First-principles data

| Compound | Symmetry | Case | Theory | Remark | Result | measured |
|---|---|---|---|---|---|---|
| FrInSe2 | R-3m | - | GGA-PBEsol | - | lowest optical phonon at the zone centre (negative if imaginary) 42.97 cm⁻¹ | - |
| ScAgCuIn | F-43m | -1% biaxial strain in the (001) plane | HSE06 hybrid DFT | - | lowest optical phonon at the zone centre (negative if imaginary) 105.0 cm⁻¹ | - |
| Ag<sub>2</sub>RhCu | P4mm | - | PET-OMat-S (machine-learned potential) | - | lowest optical phonon at the zone centre (negative if imaginary) 85.49 cm⁻¹ | - |
| Be<sub>2</sub>Cd<sub>3</sub>STe<sub>4</sub> | Imm2 | at 2 GPa | GGA-PBEsol | doubtful | mean electronic relative permittivity 8.299; long-wavelength refractive index (mean over directions) 2.881 | - |
| In<sub>3</sub>ScAl<sub>2</sub>Sb<sub>6</sub> | Pmm2 | - | DFT-LDA | doubtful: it includes the strain energy of another functional's geometry | formation energy -0.2 eV/atom | - |
| Ti<sub>3</sub>Cd<sub>2</sub> | R-3m | on the lattice of Ti3Al2 | GGA-PBEsol | - | density of states within about 0.2 eV of the Fermi level 1.096 states/eV per atom; spin polarisation near the Fermi level 2.89 %; largest spin moment on one atom 0.729 μB | - |
| CaBi<sub>2</sub>S<sub>4</sub> | R-3m | - | rev-vdW-DF2 | - | bulk modulus 37 GPa | - |
| chalcopyrite-type CuPN<sub>2</sub> | - | -1.6% biaxial strain in the (110) plane | PET-OMat-S+D3(BJ) (machine-learned potential) | - | volume 9 Å³/atom | - |
| PdSn | P63/mmc | - | HSE06 hybrid DFT | - | lowest optical phonon at the zone centre (negative if imaginary) 106.1 cm⁻¹ | - |
| BeZnTe<sub>2</sub> | Pmn2<sub>1</sub> | +2.4% uniaxial strain along [001] | vdW-DF2 | - | volume 28 Å³/atom | - |
| Sn<sub>2</sub>Hg<sub>3</sub>Se<sub>2</sub>Te<sub>3</sub> | R3m | - | r2SCAN meta-GGA | - | formation energy -0.2 eV/atom | - |
| CuAlBr4 | I-4 | - | PET-MAD-S 1.6 (machine-learned potential) | - | shear modulus (Hill average) 7.95 GPa; Young's modulus (Hill average) 19.41 GPa; elastic constant C11 17.59 GPa; elastic constant C12 4.23 GPa; elastic constant C13 10.96 GPa; elastic constant C33 23.25 GPa | - |
| wurtzite CdS | P63mc | -2% uniaxial strain along [0001] | r2SCAN meta-GGA | - | lowest optical phonon at the zone centre (negative if imaginary) 41.92 cm⁻¹; mean lattice thermal conductivity at 300 K 14.08 W/(m K); lattice thermal conductivity across the c axis at 300 K 14.10 W/(m K); lattice thermal conductivity along the c axis at 300 K 14.05 W/(m K); mean lattice thermal conductivity at 300 K with a single isotope of each element 14.81 W/(m K) | unstrained CdS (P63mc): thermal conductivity = 20 W/(m K) (along c, 300 K); unstrained CdS (greenockite, P63mc): thermal conductivity = 14 W/(m K) (in the basal plane); unstrained CdS (wurtzite, P63mc): thermal conductivity = 0.16 W/(cm K) (298 K) |
| HgZnSeS | Cc | -2.4% uniaxial strain along [010] | MACE-MPA-0 (machine-learned potential) | without LO-TO splitting | highest zone-center phonon 271 cm-1 | - |
| Mg<sub>3</sub>Cu<sub>3</sub>S<sub>4</sub>Te<sub>2</sub> | P3m1 | at 2 GPa | PET-OMat-S (machine-learned potential) | - | volume 22 Å³/atom | - |
| TiRu<sub>2</sub>Al<sub>3</sub> | P4/mmm | on the lattice of TiCo2Al3 | OFR2 | - | density of states within about 0.2 eV of the Fermi level 0.749 states/eV per atom | - |
| Cd5Sn3Se8 | R-3m | +3% biaxial strain in the (0001) plane | DFT-LDA | - | density of states within about 0.4 eV of the Fermi level 0.163 states/eV per atom; energy relative to the unstrained cell 11.83 meV/atom; mean in-plane stress, positive in tension 2.652 GPa | - |
| AgCu2Al | P4/mmm | - | DFT-LDA | doubtful: it relaxed to a cell whose proportions differ from the given one's by over 8% | lowest optical phonon at the zone centre (negative if imaginary) 100.8 cm⁻¹ | - |
| TiTaWCu | F-43m | - | rSCAN | - | density of states within about 0.2 eV of the Fermi level 0.868 states/eV per atom; mean Fermi velocity 3.375 10⁵ m/s | - |
| Ta<sub>2</sub>RhAu | P4/mmm | - | PET-OMat-S (machine-learned potential) | - | highest zone-centre vibration of the computed cell 193.0 cm⁻¹; energy of mixing from TaRh and TaAu in the P4/mmm structure -17.66 meV/atom | - |
| BaCaIrAgN | Imma | -0.5% biaxial strain in the (001) plane | PET-OMat-S (machine-learned potential) | without LO-TO splitting | highest zone-center phonon 845 cm-1 | - |
| SiBiTe<sub>3</sub> | P-31m | - | LC-ωPBE | - | theoretical band gap 4.9 eV | SiBiTe3 (R-3): band gap = 0.25 eV (infrared absorption edge) |
| GaPOS3 | P1 | +2.4% uniaxial strain along [001], other dimensions held | r2SCAN meta-GGA | - | mean distance to the nearest neighbour 1.857 Å; shortest distance from S to its first shell of neighbours 2.044 Å; longest distance from S to its first shell of neighbours 2.293 Å | - |
| Sc<sub>3</sub>ZrCu<sub>2</sub> | P4/mmm | - | r2SCAN+D3(BJ)+SOC | - | volume 19 Å³/atom | - |
| BaIr<sub>2</sub>Si<sub>2</sub> | I4/mmm | - | TM | - | formation energy -0.8 eV/atom | - |
| SnSi<sub>4</sub> | R-3m | - | HSE06 hybrid DFT | - | theoretical smallest direct gap 0.884 eV | - |
| Ga<sub>2</sub>AlAs<sub>3</sub> | P3m1 | - | GFN1-xTB (tight binding) | - | volume 23 Å³/atom | - |
| Ti<sub>2</sub>HfZn | I4/mmm | - | GGA-PBEsol | - | volume 17 Å³/atom | - |
| ZrTiMoPd | F-43m | - | HISS | - | density of states within about 0.2 eV of the Fermi level 0.331 states/eV per atom; mean Fermi velocity 4.545 10⁵ m/s | - |
| CaInSiH | P3m1 | - | DFT-LDA | doubtful: the gap is so narrow that the bands may be inverted | electron effective mass 0.24 m_e | - |
| chalcopyrite ZnSnP2 | I-42d | +1.5% uniaxial strain along [110] | r2SCAN meta-GGA | - | lowest optical phonon at the zone centre (negative if imaginary) 86.60 cm⁻¹; mean lattice thermal conductivity at 300 K 35.09 W/(m K); lattice thermal conductivity across the c axis at 300 K 34.63 W/(m K); lattice thermal conductivity along the c axis at 300 K 36.00 W/(m K); mean lattice thermal conductivity at 300 K with a single isotope of each element 40.02 W/(m K) | unstrained ZnSnP2 (I-42d): thermal conductivity = 4.2 W/(m K) (polycrystal, 300 K, flash thermal diffusivity) |
| SnGe<sub>5</sub> | P3m1 | at 1.5 GPa | r2SCAN meta-GGA | - | lowest optical phonon at the zone centre (negative if imaginary) 47.93 cm⁻¹ | - |